Simulation summary

When ordered ZnTe$_{0.8}$S$_{0.2}$ in Imm2, #44 (temperature: 300) is calculated with Boltzmann equation in the hybrid HSE06, the direction-averaged lattice thermal conductivity κ$_{lat}$ at room temperature from the HSE06 phonon BTE is 7.86 W/mK, the smallest principal value of the HSE06 BTE lattice thermal conductivity tensor at room temperature is 7.08 W/mK, the ratio of maximum to minimum directional lattice thermal conductivity at room temperature from the Boltzmann transport equation with HSE06 is 1.21, the mean relative phonon linewidth at room temperature (BTE, HSE06) is 1.47 % and the HSE06 BTE fraction of phonon thermal conductivity arising from intermode tunneling at room temperature is 1.52 %.
We ran Boltzmann equation in the hybrid HSE06 on TiSiO4 in I41/amd (temperature: 300) and found that its direction-averaged lattice thermal conductivity κ$_{lat}$ at room temperature from the HSE06 phonon BTE is 7.90 W/mK, its smallest principal value of the HSE06 BTE lattice thermal conductivity tensor at room temperature is 6.95 W/mK, its ratio of maximum to minimum directional lattice thermal conductivity at room temperature from the Boltzmann transport equation with HSE06 is 1.20, its mean relative phonon linewidth at room temperature (BTE, HSE06) is 2.36 % and its HSE06 BTE fraction of phonon thermal conductivity arising from intermode tunneling at room temperature is 10.37 %.
Experimentally, CuGaTe2 (I-42d) has a thermal conductivity of 6.7 W/(m K) (300 K, less the electrons' part, lattice part). When chalcopyrite CuGaTe2 in I-42d (temperature: 300) is calculated with Boltzmann equation in the hybrid HSE06, the direction-averaged lattice thermal conductivity κ$_{lat}$ at room temperature from the HSE06 phonon BTE is 9.89 W/mK, the smallest principal value of the HSE06 BTE lattice thermal conductivity tensor at room temperature is 9.74 W/mK, the ratio of maximum to minimum directional lattice thermal conductivity at room temperature from the Boltzmann transport equation with HSE06 is 1.05, the mean relative phonon linewidth at room temperature (BTE, HSE06) is 1.07 % and the HSE06 BTE fraction of phonon thermal conductivity arising from intermode tunneling at room temperature is 1.29 %.
When VSbO$_{5}$ in C2/c, #15 (temperature: 300) is calculated with Boltzmann equation in the hybrid HSE06, the direction-averaged lattice thermal conductivity κ$_{lat}$ at room temperature from the HSE06 phonon BTE is 4.26 W/mK, the smallest principal value of the HSE06 BTE lattice thermal conductivity tensor at room temperature is 3.26 W/mK, the ratio of maximum to minimum directional lattice thermal conductivity at room temperature from the Boltzmann transport equation with HSE06 is 1.65, the mean relative phonon linewidth at room temperature (BTE, HSE06) is 2.56 % and the HSE06 BTE fraction of phonon thermal conductivity arising from intermode tunneling at room temperature is 9.30 %.
When beta′-MoO$_{3}$ (temperature: 300) is calculated with Boltzmann equation in the hybrid HSE06, the direction-averaged lattice thermal conductivity κ$_{lat}$ at room temperature from the HSE06 phonon BTE is 4.76 W/mK, the smallest principal value of the HSE06 BTE lattice thermal conductivity tensor at room temperature is 3.07 W/mK, the ratio of maximum to minimum directional lattice thermal conductivity at room temperature from the Boltzmann transport equation with HSE06 is 2.44, the mean relative phonon linewidth at room temperature (BTE, HSE06) is 3.56 % and the HSE06 BTE fraction of phonon thermal conductivity arising from intermode tunneling at room temperature is 21.96 %.
Experiment gives MgSiN2 (Pna21) a thermal conductivity of 23 W/(m K) (ceramic, 300 K). We ran Boltzmann equation in the hybrid HSE06 on β-NaFeO2-type MgSiN$_{2}$ (temperature: 300, grain: 1000) and found that its direction-averaged lattice thermal conductivity κ$_{lat}$ at room temperature from the HSE06 phonon BTE is 58.49 W/mK, its smallest principal value of the HSE06 BTE lattice thermal conductivity tensor at room temperature is 53.50 W/mK, its ratio of maximum to minimum directional lattice thermal conductivity at room temperature from the Boltzmann transport equation with HSE06 is 1.14, its mean relative phonon linewidth at room temperature (BTE, HSE06) is 0.42 %, its HSE06 BTE fraction of phonon thermal conductivity arising from intermode tunneling at room temperature is 0.54 % and its κ$_{l}$,avg (grain size 1000 nm, 300 K, BTE/HSE06) is 43.84 W/mK.
We ran Boltzmann equation in the hybrid HSE06 on Mg$_{2}$GaSbO$_{6}$ in R3, #146 (temperature: 300) and found that its direction-averaged lattice thermal conductivity κ$_{lat}$ at room temperature from the HSE06 phonon BTE is 11.76 W/mK, its smallest principal value of the HSE06 BTE lattice thermal conductivity tensor at room temperature is 11.26 W/mK, its ratio of maximum to minimum directional lattice thermal conductivity at room temperature from the Boltzmann transport equation with HSE06 is 1.13, its mean relative phonon linewidth at room temperature (BTE, HSE06) is 1.27 % and its HSE06 BTE fraction of phonon thermal conductivity arising from intermode tunneling at room temperature is 2.55 %.
We ran Boltzmann equation in the hybrid HSE06 on Hg$_{2}$BeTe$_{3}$ in Cmc2$_{1}$, #36 (temperature: 300) and found that its direction-averaged lattice thermal conductivity κ$_{lat}$ at room temperature from the HSE06 phonon BTE is 1.26 W/mK, its mean relative phonon linewidth at room temperature (BTE, HSE06) is 3.35 % and its HSE06 BTE fraction of phonon thermal conductivity arising from intermode tunneling at room temperature is 5.80 %.
When Ca$_{6}$HfO$_{8}$ in Fm$\bar{3}$m, #225 (temperature: 300) is calculated with Boltzmann equation in the hybrid HSE06, the direction-averaged lattice thermal conductivity κ$_{lat}$ at room temperature from the HSE06 phonon BTE is 6.86 W/mK, the smallest principal value of the HSE06 BTE lattice thermal conductivity tensor at room temperature is 6.86 W/mK, the ratio of maximum to minimum directional lattice thermal conductivity at room temperature from the Boltzmann transport equation with HSE06 is 1.00, the mean relative phonon linewidth at room temperature (BTE, HSE06) is 1.88 % and the HSE06 BTE fraction of phonon thermal conductivity arising from intermode tunneling at room temperature is 5.41 %.
We ran Boltzmann equation in the hybrid HSE06 on wolframite InNbO$_{4}$ (temperature: 300) and found that its direction-averaged lattice thermal conductivity κ$_{lat}$ at room temperature from the HSE06 phonon BTE is 9.18 W/mK, its smallest principal value of the HSE06 BTE lattice thermal conductivity tensor at room temperature is 6.38 W/mK, its ratio of maximum to minimum directional lattice thermal conductivity at room temperature from the Boltzmann transport equation with HSE06 is 1.84, its mean relative phonon linewidth at room temperature (BTE, HSE06) is 1.80 % and its HSE06 BTE fraction of phonon thermal conductivity arising from intermode tunneling at room temperature is 4.34 %.
When Ba3In2O6 in I4/mmm (temperature: 300) is calculated with Boltzmann equation in the hybrid HSE06, the direction-averaged lattice thermal conductivity κ$_{lat}$ at room temperature from the HSE06 phonon BTE is 1.91 W/mK, the smallest principal value of the HSE06 BTE lattice thermal conductivity tensor at room temperature is 1.48 W/mK, the ratio of maximum to minimum directional lattice thermal conductivity at room temperature from the Boltzmann transport equation with HSE06 is 1.44, the mean relative phonon linewidth at room temperature (BTE, HSE06) is 7.69 % and the HSE06 BTE fraction of phonon thermal conductivity arising from intermode tunneling at room temperature is 20.96 %.
We ran Boltzmann equation in the hybrid HSE06+D3 on Cd$_{2}$OTe in I$\bar{4}$2d, #122 (temperature: 300) and found that its direction-averaged lattice thermal conductivity κ$_{lat}$ at room temperature from the HSE06 phonon BTE is 2.15 W/mK, its smallest principal value of the HSE06 BTE lattice thermal conductivity tensor at room temperature is 2.03 W/mK, its ratio of maximum to minimum directional lattice thermal conductivity at room temperature from the Boltzmann transport equation with HSE06 is 1.09, its mean relative phonon linewidth at room temperature (BTE, HSE06) is 2.22 % and its HSE06 BTE fraction of phonon thermal conductivity arising from intermode tunneling at room temperature is 5.27 %.